r²SCAN run on monoclinic Sn₂SiGe₅C₂ in Cm, monoclinic finished: lattice constant a = 12.51 Å, lattice constant b = 3.776 Å, lattice constant c = 9.472 Å, density = 5.529 g/cm³, mean distance to the nearest neighbour = 2.211 Å, β of the conventional cell = 118.8 °
LDA run on rhombohedral TlKI₂ in R-3m, rhombohedral, 8 GPa finished: theoretical band gap = 2.34 eV
PBEsol+DMFT run on rhombohedral Ni₂CoRuSi₈ in R-3m, rhombohedral, 6 GPa finished: largest lasting moment of a d shell in the paramagnet = 0.049 μB, largest instantaneous moment of a d shell = 1.330 μB, mass enhancement of the quasiparticles = 1.052
HSE06+D3(BJ) run on trigonal NbSn₂TiSe₈ in P3m1, trigonal, -3% biaxial (0001) strain at constant perpendicular cell length finished: density of states within about 0.4 eV of the Fermi level = 0.186 states/eV per atom, energy relative to the unstrained cell = 22.93 meV/atom, mean in-plane stress, positive in tension = -5.770 GPa
r²SCAN run on orthorhombic Ag₅ZnLa₄ in Amm2, orthorhombic finished: density = 7.420 g/cm³, mean distance to the nearest neighbour = 2.935 Å, lattice constant a = 4.767 Å, lattice constant b = 3.795 Å, lattice constant c = 28.71 Å, mean distance from the Zn site to its 3 nearest neighbours = 2.666 Å
r²SCAN run on PX-phase lead titanate, 5 GPa finished: lattice constant a = 12.07 Å, lattice constant c = 3.780 Å, density = 7.308 g/cm³, mean distance to the nearest neighbour = 1.910 Å; vs measured: PbTiO3 (macedonite, tetragonal, P4mm) at ambient pressure: density = 7.82 g/cm³ (natural mineral); PbTiO3 (I4/m) at ambient pressure: a = 12.385, c = 3.82 Å (293 K, diffraction)
TM run on orthorhombic Pd₃Pt₃Sc₂ in Pmmm, orthorhombic finished: volume = 15.5 Å³ per atom
r²SCAN run on cubic IrTi₃ in Fm-3m, cubic (remark: not the ground state) finished: formation energy = -0.62 eV per atom
PET-OMat-S (machine-learned potential) run on LuRuZn4 in F-43m finished: volume = 15.4 Å³ per atom
LDA run on rhombohedral YAuO₂ in R-3m, rhombohedral (remark: doubtful: it includes the strain energy of another functional's geometry) finished: formation energy = -2.59 eV per atom
LAK run on monoclinic TiNaSe₂ in C2/c, monoclinic finished: largest spin moment on one atom = 0.915 μB
r²SCAN run on Ru3CoAl4 in I4/mmm, +1.5% biaxial strain in the (110) plane, other dimensions held finished: theoretical band gap = 0.00 eV
PBEsol run on monoclinic ZrCu₂Cs₂Te₄ in C2, monoclinic (remark: doubtful: it relaxed to a cell whose proportions differ from the given one's by over 8%) finished: formation energy = -0.63 eV per atom
OFR2 run on L12 trinickel aluminide, (001)-plane biaxial strain: -1% finished: density of states within about 0.2 eV of the Fermi level = 0.713 states/eV per atom, mean Fermi velocity = 2.732 10⁵ m/s, spin polarisation near the Fermi level = -54.55 %, largest spin moment on one atom = 0.284 μB; vs measured: unstrained Ni3Al (cubic Cu3Au type (L1_2), Pm-3m): ordered moment = 0.075 μB (for Ni, magnetisation)
revPBE0 run on orthorhombic ordered Cd₀.₂₅Hg₀.₇₅S in Fmm2, orthorhombic finished: theoretical band gap = 1.56 eV
SevenNet-l3i5 (machine-learned potential) run on Mg7Se6Te in R3m finished: elastic constant C44 = 15.91 GPa, Poisson's ratio (Hill average) = 0.312, longitudinal speed of sound in a polycrystal = 4.505 km/s, transverse speed of sound in a polycrystal = 2.356 km/s, elastic Debye temperature = 258.4 K